DFT results

* D03 Fe3Ga: PBEsol cell volume per atom 11 Å³ per atom; vs experimental value: Fe3Ga (Pm-3m): volume = 12.45 Å³/atom (diffraction)
* Mg2TaPd3 (space group P4/mmm): PET-MAD-S 1.6 (machine-learned potential) cell volume per atom 16 Å³ per atom
* BaCdSb2 (space group P4/nmm): LC-ωPBE cell volume per atom 31 Å³ per atom
* CsK2Au3As2 (space group R-3m): HSE06 cell volume per atom 30 Å³ per atom
* Ti2Co2SiGe (space group Pmc21), superlattice with a 4 + 4 repeat: HSE06 cell volume per atom 13 Å³ per atom
* MgZnSn2Sb4 (space group I-4), superlattice with a 1 + 1 repeat: HSE06 cell volume per atom 33 Å³ per atom
* CsGeClBr2 (space group P4mm): PBEsol cell volume per atom 32 Å³ per atom
* ZrSnPt2S2Se6 (space group Pm), 1 + 1 superlattice: r2SCAN+D3(BJ) cell volume per atom 23 Å³ per atom